First-principles data

HSE gives the (110) surface plane of CdSiP2 [I-42d] (thickness t = 10.0 Å) an ionization energy of 5.89 eV. GGA-PBEsol gives a neutral I-site vacancy (V_I) in KICl2 [C2/c] (32-atom host supercell) (remark: doubtful: the moment doesn't fit the electron count, so bands are partly filled on this k-mesh) a computed widest band gap in the vicinity of the Fermi level of 2.291 eV and a computed energy separation between the highest filled and lowest empty states of 0.000 eV. r2SCAN+D3(BJ)-ATM predicts that S substituting for F in Rb2OsF2Br4 [C2/m] (1 in 8) has a net μ_spin per cell of 7 μ_B and a largest local magnetic moment (spin contribution) of 1.133 μ_B. HSE predicts that the (010) surface of NiAsS [Pca21] (5.6 Å film) has a workfunction of 4.92 eV. GGA-PBEsol gives the (110) surface plane of Co4PtNi [Pmm2] (thickness t = 8.2 Å) a nearest-neighbor distance averaged over all atoms of 2.417 Å, a distance between the top and bottom atomic planes of the slab of 6.386 Å and a closest atom–atom distance of 2.371 Å. GGA-PBEsol predicts that the (11-20) surface plane of TiTa2WN4 [P3m1] (thickness t = 7.2 Å) has a workfunction of 4.40 eV. r²SCAN gives a Rh-on-Ti substitution (Rh_Ti) in Ti3Ni4 [R-3] (sublattice concentration 1/12) an average DOS within approximately ±0.4 eV of the Fermi level of 0.767 states/eV per atom. r²SCAN predicts that Sb substituting for Pt in CsHPtF6 [C2] (1 in 4) (remark: doubtful) has a lattice constant b of 8.638 Å, a c-axis length of 4.931 Å and a ΔV/V (per-atom volumes) of 2.666 %. r²SCAN predicts that CsK4CuBi2 [R-3m] has an atomic volume of 39.2 A^3/atom. r²SCAN gives the (110) surface plane of Nb2MnPd [P4/mmm] (thickness t = 6.1 Å) a computed band gap Eg of 0.00 eV. PET-OMat-S+D3(BJ) (machine-learned potential) gives Sb2Se3 [C2/m] an atomic volume of 26.5 A^3/atom. In the lab, Sb2Se3 (Pnma) shows a volume of 26.92 Å³/atom (diffraction). DFT-LDA gives a Sb-on-Se substitution (Sb_Se) (site 5 of 6) in TaW3S2Se6 [Pm] (sublattice concentration 1/12) an average DOS within approximately ±0.4 eV of the Fermi level of 0.476 states/eV per atom. r²SCAN predicts that a neutral native C interstitial (C_i) in MgLa2CoC [P4/mmm] (30-atom host supercell) has a largest displacement of a host atom of 0.876 Å. DFT-LDA predicts that the (110) surface of antifluorite Mg2Ge [Fm-3m] (9.0 Å film) has an EA of 3.74 eV. HSE gives a neutral Mg-site vacancy (V_Mg) in SrMg2H6 [P4/mmm] (72-atom host supercell) (remark: doubtful: the moment doesn't fit the electron count, so bands are partly filled on this k-mesh) a computed widest band gap in the vicinity of the Fermi level of 1.788 eV, a computed energy separation between the highest filled and lowest empty states of 0.000 eV, a net μ_spin per cell of 1 μ_B and a largest local magnetic moment (spin contribution) of 0.347 μ_B. GGA-PBEsol gives a Cu-on-Pd substitution (Cu_Pd) (site 3 of 4) in Pd9NiIn2 [P4/mmm] (sublattice concentration 1/18) a unit-cell parameter a of 3.952 Å, a c-axis length of 11.41 Å, a doped-site bond distance d_avg, averaged over the 12 nearest neighbours of 2.759 Å and a ΔV/V (per-atom volumes) of -0.694 %.